DFT results

In experiments on AgFeO2 (R-3m), the volume is 12.39 Å³/atom (diffraction). DFT (PBE) gives AgFeO2 (silver ferrite) in Cmcm, no. 63 a V/N of 12.7 Å³ per atom.
rev-vdW-DF2 gives PbCdTe2 in P-6m2 (at 4.5 GPa) a V/N of 33.3 Å³ per atom.
PET-OMat-S (machine-learned potential) predicts that O6Si2Ti in C222, no. 21 (-0.8% uniaxial deformation along [010]) has a V/N of 16.0 Å³ per atom.
EAM (force field) gives CoFe6Pt in R-3m, no. 166 a V/N of 11.5 Å³ per atom.
rev-vdW-DF2 predicts that C4GeSi3Sn2 in P3m1, no. 156 has a V/N of 14.6 Å³ per atom.
MACE-MPA-0 (machine-learned potential) gives Cd2ClF3 in R3m, no. 160 (pressure: 2 GPa) a V/N of 16.1 Å³ per atom.
Experiment gives SnO2 (P42/mnm) a volume of 11.92 Å³/atom (diffraction). rigid-ion Morse (force field) predicts that anatase-type tin dioxide in I41/amd, no. 141 has a V/N of 13.2 Å³ per atom.
PET-MAD-S 1.6+D3(BJ) (machine-learned potential) gives Ge3Si3N8 in Pm (-1% biaxial strain in the (001) plane) a V/N of 11.1 Å³ per atom.
PET-OMat-S (machine-learned potential) gives AlCo2Cu2 in Imm2, no. 44 (-0.5% uniaxial deformation along [100]) a V/N of 11.8 Å³ per atom.
SevenNet-0 (machine-learned potential) predicts that S6SnTa3 in P63/mcm, no. 193 (+2% (11-20) biaxial strain) has a V/N of 22.2 Å³ per atom.
DFT-LDA gives Cd2HgSeTe2 in I-4m2, no. 119 a V/N of 30.9 Å³ per atom.
DFT (PBEsol) predicts that MoN2Nb in Imm2, no. 44 (+1.5% (001) biaxial strain) has a V/N of 10.5 Å³ per atom.